Calculated properties

Formula, Space group, System, Theory, Remark, Result, experimental value
Ge₃C, "Cm, no. 8", "antimony atom occupying a germanium lattice site (site 1 of 12), 1 of 36 replaced", r2SCAN, -, density of states within about 0.4 eV of the Fermi energy 0.122 states/eV per atom, -
Ga₄AlP₅ (gallium aluminum phosphide), "I4̄m2, no. 119", -, PBEsol, -, a-axis length 3.851 Å; c-axis lattice parameter 27.20 Å, -
InHf₂C MAX phase(101̄0) surface, -, slab thickness = 14.4 Å, PBE, -, average nearest-neighbor distance 2.461 Å; slab thickness between the outermost nuclei 13.42 Å; separation of the closest pair of atoms 2.175 Å, -
K₃Au₃Sb₂ (potassium gold antimonide), "R3̄m, no. 166", -, PBEsol, doubtful, static relative permittivity 19.7, -
CoNiGeSi, Pmc21, "(010) surface, 17.5 Å film", LDA, doubtful: it includes the strain energy of another functional's geometry, surface energy per unit area 2.47 J m⁻², -
In₂Ga₂AlAs₅ (indium gallium aluminum arsenide), "R3m, no. 160", -, r2SCAN, doubtful: the gap is so narrow that the bands may be inverted, electron effective mass 0.03 mₑ, -
CaPd₃O₄ (calcium palladium oxide), "Pm3̄n, no. 223", -, PBEsol, -, a-axis length 5.728 Å, a = 5.747 Å (diffraction)
In2SeS, P3m1, "sheet, 1 layer", HSE06@PBE, -, calculated electronic band gap 2.46 eV, -
karrooite (Ti₂MgO₅), -, "(001) slab, slab thickness = 5.0 Å", LDA+U, doubtful: it includes the strain energy of another functional's geometry, surface energy per unit area 1.81 J m⁻², -
CoNi2Si6, P-3m1, "(11-20) surface, 5.7 Å film", MACE-MPA-0 (machine-learned potential), -, surface energy per unit area 1.34 J m⁻², -
LaSi₂NbO₈(100) surface, "I4̄m2, no. 119", slab thickness = 6.9 Å, WC, -, EA 4.74 eV, -
TaPO(010) surface, "P2₁/c, no. 14", slab thickness = 5.7 Å, PBE, -, ionization potential 4.84 eV, -